When Au-197 Mossbauer data on La2CuAuAl6 (space group P4mm, no. 99) is calculated with DFT-r2SCAN, the Au Mössbauer ΔEQ is 0.07 mm/s.
When MnFe14Ir (space group Cmmm, no. 65) is calculated with r2SCAN with spin–orbit coupling, the magnetocrystalline anisotropy constant is 0.23 MJ/m³ and the anisotropy energy E_ani is 0.018 meV per magnetic atom.
When Nb2Ru5Ir (space group Pbam, no. 55) is calculated with DFT-r2SCAN, the Ir quadrupolar coupling magnitude is 87.1 MHz and the maximum iridium nuclear quadrupole resonance (NQR) frequency is 44.3 MHz.
We ran DFT-r2SCAN on TaNbNi14 (space group P4/mmm) and found that its mean atoms-in-molecules (AIM) basin volume for Ta is 12.2 Å³, its mean atoms-in-molecules (AIM) basin volume for Nb is 11.9 Å³ and its mean atoms-in-molecules (AIM) basin volume for Ni is 11.2 Å³.
We ran DFT-r2SCAN on NbAuBi (space group I4/mmm, no. 139) and found that its main component Vzz of the EFG tensor at Au is 3.61 ×10²¹ V/m² and its EFG asymmetry (Au) is 0.00.
We ran DFT-HSE06 on a Ge-on-Cd antisite in Cd2GeSiAs4 (space group I-4, no. 82) (site 2a at 0 0 0) and found that its (2+/1+) thermodynamic transition level above the valence band edge is 0.58 eV, its (2+/1+) thermodynamic transition level below the conduction band edge is 0.43 eV, its (1+/0) thermodynamic transition level above the valence band edge is 0.77 eV and its (1+/0) thermodynamic transition level below the conduction band edge is 0.23 eV.
We ran G0W0 from r2SCAN, plus r2SCAN's shift by spin-orbit coupling on BaV2O5(SeO3) (space group Pnma, no. 62) (on the r2SCAN structure) and found that its computed min. direct gap is 3.45 eV. Measurements on it find a band gap of 2.13 eV (powder, UV-vis diffuse reflectance).
We ran HSE06 with spin–orbit coupling on electrons in GaAlSbAs (space group R3m) and found that its maximum S²σ/τ at 300 K for abs(S) ≥ 100 μV/K is 0.67 ×10¹⁰ W/(m K² s) and its maximum S²σ/τ at 900 K for abs(S) ≥ 100 μV/K is 5.2 ×10¹⁰ W/(m K² s).
We ran DFT-r2SCAN on alpha-BBO (BaB2O4) (at 300 K) and found that its phononic part of the thermal conductivity for heat flow along the crystallographic a axis is 1.7 W m⁻¹ K⁻¹, its κ_lat (b axis) is 1.7 W m⁻¹ K⁻¹ and its phonon thermal conductivity parallel to c is 1.6 W m⁻¹ K⁻¹. Measurements on it find a thermal conductivity of 1.65 W/(m K) (single crystal, along c, 300 K, steady-state axial heat flow).
When Fe6RhIr (space group P4/mmm, no. 123) is calculated with r2SCAN with spin–orbit coupling, the Rh orbital magnetic moment (spin quantization axis along c) is 0.059 μ_B, the Ir orbital magnetic moment (spin quantization axis along c) is 0.096 μ_B, the mL(Rh) with spins along the a direction is 0.052 μ_B and the mL(Ir) with spins along the a direction is 0.090 μ_B.
When BaOs2F12 (space group P-1) is calculated with r2SCAN+rVV10, the main component Vzz of the EFG tensor at Os is -2.64 ×10²¹ V/m² and the EFG asymmetry (Os) is 0.66.
We ran r2SCAN+rVV10 on Ba2GaBi5 (space group I4mm) and found that its bulk modulus K is 26 GPa.
We ran DFT-r2SCAN on alpha-BaZn2As2 (space group Pnma, no. 62) and found that its polaron mass for holes is 0.35 m_0.
We ran HSE06 with spin–orbit coupling on holes in Pb2(C2O4)Cl2 (space group C2/m) and found that its Seebeck coefficient (1e+18 cm⁻³ doping, 300 K) is 683 μV K⁻¹, its Seebeck coefficient (1e+19 cm⁻³ doping, 300 K) is 485 μV K⁻¹, its Seebeck coefficient (1e+20 cm⁻³ doping, 300 K) is 291 μV K⁻¹ and its Seebeck coefficient (1e+21 cm⁻³ doping, 300 K) is 128 μV K⁻¹.
When a SnSb2Te4/Bi2Te2S heterobilayer is calculated with r2SCAN+rVV10 with HSE06 band edges (remark: unreliable, as it has next to no gap; this method failed a lab check: barrier for holes), the VBO (Bi2Te2S relative to SnSb2Te4) is -0.522 eV.
We ran DFT-r2SCAN on Hf4CoNi (space group I422, no. 97) and found that its Curie point temperature is 93 K, its magnetic transition temperature (MFA) is 136 K, its Weiss temperature θW is 136 K and its spin wave (SW) bandwidth WSW is 110 meV.
When Bi6Cu3S10I (space group Pnma, no. 62) (on the r2SCAN structure) is calculated with G0W0 from r2SCAN, the computed min. direct gap is 1.28 eV.
We ran DFT-r2SCAN on Pt5Cu6Au (space group Cmmm, no. 65) and found that its main component Vzz of the EFG tensor at Au is 11.9 ×10²¹ V/m², its EFG asymmetry (Au) is 0.18, its Au quadrupolar coupling magnitude is 158 MHz and its maximum gold nuclear quadrupole resonance (NQR) frequency is 79.4 MHz.
When BaCuTeF (space group P4/nmm, no. 129) is calculated with GW (G0W0 from r2SCAN), the computed min. direct gap is 2.22 eV, the bandgap calculated with spin–orbit coupling (SOC) is 2.06 eV and the computed min. direct gap (incl. SOC) is 2.06 eV. Experiment gives it a band gap of 2.3 eV.
We ran r2SCAN+rVV10 on the 189Os Mössbauer spectrum of C4H12FNO4Os (space group Aem2) and found that its signed quadrupole coupling constant (QCC) of Os is 5.62 mm/s, its main component Vzz of the EFG tensor at Os is 7.88 ×10²¹ V/m² and its EFG asymmetry (Os) is 0.45.
We ran r2SCAN+rVV10 on an InP (100) (F-43m)/ZnSnP2 (100) (I-42d) stack, lattice match 3 (remark: not checked against measurements) and found that its VBO (InP relative to ZnSnP2) is -0.16 eV and its CBO (InP relative to ZnSnP2) is -0.40 eV.
When Sc3MgCo (space group P21/m, no. 11) is calculated with r2SCAN with spin–orbit coupling, the orbital moment of Co with magnetisation in the [1 0 0.65] direction is 0.043 μ_B and the orbital moment of Co with magnetisation in the [−0.39 0 1] direction is 0.047 μ_B.
When Ir-193 Mossbauer data on Na3IrH6 (space group Pnma, no. 62) is calculated with DFT-r2SCAN, the Ir Mössbauer ΔEQ is 0.61 mm/s, the main component Vzz of the EFG tensor at Ir is 3.78 ×10²¹ V/m² and the EFG asymmetry (Ir) is 0.49.
When Au (111) on LiAlO2 (100) is calculated with r2SCAN+rVV10 (remark: this method failed a lab check: a work of adhesion's change between two substrates), the ideal work of separation is 0.57 J m-2, the work of adhesion (limited to the metal's work of cohesion) is 0.57 J m-2 and the contact angle θ is 123 deg.
When Y3AuO (space group Cmcm, no. 63) is calculated with DFT-r2SCAN, the interstitial electron count per f.u. is 0.17.
We ran r2SCAN+rVV10 with HSE06 band edges on a Gd substitutional on Sb in ScSbSe3 (space group P21/m, no. 11) (in the growth that favours it most) and found that its defect formation energy at mid-gap is 0.29 eV.
When NiPt2Au (space group P4/mmm, no. 123) is calculated with DFT-r2SCAN, the main component Vzz of the EFG tensor at Pt is 2.39 ×10²¹ V/m² and the EFG asymmetry (Pt) is 0.00.
We ran DFT-r2SCAN on amorphous Ga9Se82S9 and found that its zero-frequency dielectric constant is 9.127.
When CB electrons in K2P3 (space group Fmmm, no. 69) is calculated with HSE06 with spin–orbit coupling, the maximum S²σ/τ at 300 K for abs(S) ≥ 100 μV/K is 4.2 ×10¹⁰ W/(m K² s).
We ran r2SCAN+rVV10 on Rb6ReP4 (space group P63mc) and found that its interstitial electron count per f.u. is 0.14.
We ran DFT-r2SCAN on Ir-193 Mossbauer data on LaRhIrSnP (space group P4/nmm, no. 129) and found that its Ir Mössbauer ΔEQ is -1.54 mm/s, its main component Vzz of the EFG tensor at Ir is -9.99 ×10²¹ V/m² and its EFG asymmetry (Ir) is 0.00.
When the 197Au Mössbauer spectrum of K2Au(HF2)F4 (space group P-1) is calculated with DFT-r2SCAN, the Au Mössbauer ΔEQ is -2.42 mm/s, the main component Vzz of the EFG tensor at Au is -22.6 ×10²¹ V/m² and the EFG asymmetry (Au) is 0.18.